LaCo2AsN (Cmcm): theory against experiment

Band gap. Calculations give 0.00 eV with HSEsol, 0.00 eV with r2SCAN+rVV10, 0.00 eV with HSE06, 0.00 eV with GGA-PBEsol, 0.00 eV with WC, 0.00 eV with PBEsol+DMFT, 0.00 eV with r²SCAN and 0.00 eV with optPBE-vdW. Measurements give 0 eV (metallic, no gap).